DFT results

1. trigonal ordered GaP₀.₂₅As₀.₃₇₅Sb₀.₃₇₅ [P3m1, trigonal], neutral gallium vacancy defect (site 7 of 8), 48-atom cell: LDA calculated occupied-unoccupied gap 0.000 eV
2. ScTiNi [Pnma], (001) surface, 7.3 Å film: vdW-DF2 calculated bandgap energy 0.0 eV
3. orthorhombic Ca3 O1 Si1 [Imma, orthorhombic]: HSE calculated max. energy gap near E_F 0.581 eV, calculated occupied-unoccupied gap 0.581 eV [measured: band gap = 0.87 eV (powder, diffuse reflectance)]
4. MoRh3Al2 [P4/mmm]: r²SCAN density of electronic states g(E) within roughly 0.4 eV on either side of the Fermi level 0.397 states/eV per atom, shear modulus (VRH average) 137.8 GPa, Young's modulus (Voigt–Reuss–Hill average) 346.7 GPa, c11 442.9 GPa, c12 113.9 GPa, c13 168.7 GPa
5. tetragonal ordered Mg₀.₂Cd₀.₈O [I4̄, tetragonal], substitutional nitrogen impurity at the oxygen site (next to 4 Cd), 1 in 20: r²SCAN a-axis lattice constant 7.835 angstrom, unit-cell edge length c 5.026 angstrom, mean distance between the dopant and its 4 nearest neighbours 2.194 angstrom, relative change in volume per atom 0.094 %
6. Hf3PtS8 [P2/m], sheet, 1 layer: HSE06+D3(BJ) (remark: doubtful: it includes the strain energy of another functional's geometry) ΔE_f -1.4 eV atom⁻¹
7. tetragonal Mo1 Sb1 Ti2 [P4/mmm, tetragonal]: WC (remark: doubtful: it includes the strain energy of another functional's geometry) ΔE_f -0.4 eV atom⁻¹
8. triclinic Mg6 S4 Se1 Te1 [P1, triclinic]: mBJ (remark: doubtful) harmonic average of the effective mass of holes over crystal directions 0.909 m0
9. tetragonal Ba1 Cu1 Ni1 O5 Y1 [P4mm, tetragonal], substitutional iron impurity at the copper site, 1 in 4: HSE (remark: doubtful: it includes the strain energy of another functional's geometry) substitution energy -8.6 eV
10. scheelite-type SrCrO₄, substitutional tungsten impurity at the chromium site, 1 in 4: r2SCAN+rVV10 calculated max. energy gap near E_F 2.839 eV, calculated occupied-unoccupied gap 2.839 eV [measured: undoped SrCrO4 (P21/c): band gap = 2.44 eV (powder, UV-visible diffuse reflectance)]
11. tetragonal B1 W2 [I4/mcm, tetragonal], substitutional germanium impurity at the tungsten site, 1 in 16: r2SCAN+SOC substitution energy 2.3 eV
12. Ti2VSi2Ge [Cmmm], (100) surface, 10.6 Å film: LDA (remark: doubtful: it includes the strain energy of another functional's geometry) surface energy γ 1.9 J m⁻²
13. monoclinic Ca2 Li1 S6 Y3 [C2/m, monoclinic]: LDA (remark: doubtful: it includes the strain energy of another functional's geometry) ΔE_f -2.2 eV atom⁻¹
14. Y6MoO12 [R-3], S substituting for O (next to 4 Y), 1 in 36: HSE (remark: doubtful: the cell isn't fully relaxed) calculated max. energy gap near E_F 2.946 eV, calculated occupied-unoccupied gap 2.946 eV
15. La2Sc2Bi2P [I4/mmm], (100) surface, 12.1 Å film: GGA-PBEsol density of electronic states g(E) within roughly 0.2 eV on either side of the Fermi level 1.031 states/eV per atom
16. Ag2 Ba1 Ga1 Ge1, (100) film, about 9 Å thick (on the ordered crystal's own axes), with Cu for the outermost Ag: GGA-PBEsol workfunction 2.9 eV
17. orthorhombic As2 Ga5 N1 P2 [Imm2, orthorhombic], neutral phosphorus vacancy defect, 30-atom cell: r²SCAN calculated max. energy gap near E_F 0.295 eV, calculated occupied-unoccupied gap 0.000 eV
18. orthorhombic Al4 Au1 Ba2 Pt1 [Amm2, orthorhombic]: r²SCAN a-axis lattice constant 7.402 angstrom, b-axis lattice constant 4.294 angstrom, unit-cell edge length c 12.56 angstrom, ρ_calc 6.444 g/cc, mean distance to the closest neighbouring atom 2.760 angstrom, shortest interatomic contact 2.540 angstrom
19. cubic Cr1 V1 [Fd3̄m, cubic], (111) facet, 6.6 Å film: r2SCAN+rVV10 surface energy γ 3.8 J m⁻²
20. Ti6Mo2AlCo3 [Cmmm]: optPBE-vdW (remark: doubtful: it includes the strain energy of another functional's geometry) energy relative to the composition-weighted average of Ti₃MoAl₂ and Ti₃MoCo₂ in their Cmmm forms 42.77 meV per atom
21. hexagonal Ni1 Pb3 Y5 [P6₃/mcm, hexagonal]: r²SCAN a-axis lattice constant 9.130 angstrom, unit-cell edge length c 6.720 angstrom
22. tetragonal Ba1 Co2 Si2 [I4/mmm, tetragonal], (101) facet, 11.1 Å film: r²SCAN density of electronic states g(E) within roughly 0.2 eV on either side of the Fermi level 0.438 states/eV per atom
23. tetragonal ordered BeS₀.₅Se₀.₅ [P4̄m2, tetragonal]: HSE calculated max. energy gap near E_F 3.385 eV, calculated occupied-unoccupied gap 3.385 eV
24. ScInAlN3 [C2/c], (010) surface, 9.3 Å film: HSE EA 4.6 eV
25. VS [P-6m2], neutral B interstitial, 36-atom cell: PBEsol+DMFT max. long-lived d moment (PM state) 0.324 μ_B, largest unscreened (instantaneous) d-shell local moment 1.917 μ_B
26. monoclinic Li2 O3 Pt1 [C2/m, monoclinic]: GGA-PBEsol (remark: without LO-TO splitting) top zone-centre optical mode 595 cm^-1
27. orthorhombic Ge11 Sn1 [C222, orthorhombic], neutral germanium vacancy defect (site 5 of 5), 24-atom cell: HSEsol density of electronic states g(E) within roughly 0.4 eV on either side of the Fermi level 0.163 states/eV per atom
28. monoclinic Br1 H1 In1 [C2/m, monoclinic], (110) facet, 12.7 Å film: TM (remark: doubtful: it includes the strain energy of another functional's geometry) surface energy γ 0.1 J m⁻²
29. cubic Co1 Nb1 O6 Sr2 [Fm3̄m, cubic], substitutional arsenic impurity at the oxygen site, 1 in 24: DD-RSH-CAM (remark: doubtful) calculated max. energy gap near E_F 2.071 eV
30. PdAuSb2 [P-3m1]: r2SCAN+SOC density of electronic states g(E) within roughly 0.2 eV on either side of the Fermi level 0.405 states/eV per atom, mean Fermi speed 7.595 10⁵ m/s
31. Gd1 La2 O3, (10-10) film, about 9 Å thick (on the ordered crystal's own axes), with Y for the outermost La: r²SCAN density of electronic states g(E) within roughly 0.2 eV on either side of the Fermi level 0.304 states/eV per atom, spin polarization P close to the Fermi level -17.99 %, largest local spin magnetic moment μ_spin 6.968 μ_B
32. orthorhombic Al4 O7 V1 [Cmcm, orthorhombic], neutral oxygen self-interstitial, 24-atom cell: GGA-PBEsol net spin magnetisation per cell 4 μ_B, largest local spin magnetic moment μ_spin 1.835 μ_B